According to HSE06@PBE, anti-K2NiF4-type Sr4P2O has a calculated band-gap energy of 2.06 eV.
According to r²SCAN+D3(BJ), ordered SnSSe0.5Te0.5 (space group P3m1) (ε_[0001] = -0.5%, uniaxial) has a calculated band-gap energy of 0.00 eV.
According to r2SCAN meta-GGA, ordered Ge0.25Si0.75 (space group Fmm2) (biaxially strained by +2% in the (100) plane) has a calculated band-gap energy of 0.20 eV.
Measurements on unstrained PbO (tetragonal alpha-PbO (litharge), P4/nmm) find a band gap of 1.8 eV (single crystal, reflectivity). At the r2SCAN meta-GGA level, PbO (space group P4/nmm) (on the lattice of SnO) shows a calculated band-gap energy of 0.54 eV.
When unstrained Zr4Al3 (P6/mmm) is measured, the band gap is 0 eV (metallic, no gap). At the PW91 level, Zr4Al3 (space group P6/mmm) (biaxially strained by +1.2% in the (0001) plane) shows a calculated band-gap energy of 0.00 eV.
At the DFT (PBE) level, ordered Sn0.5Si0.5O2 (space group Cmmm) ((010) biaxial strain, ε∥ = +3%, ε⊥ = 0) shows a calculated band-gap energy of 1.12 eV.
Experimentally, unstrained Li (bcc, Im-3m) has a band gap of 0 eV (a metal, no gap). At the DFT (PBE) level, fcc Li ((111) biaxial strain, ε∥ = +3%, ε⊥ = 0) shows a calculated band-gap energy of 0.00 eV.
According to rev-vdW-DF2, ZnSn2GeO4 (space group Cm) (P = 2 GPa) has a calculated band-gap energy of 1.16 eV.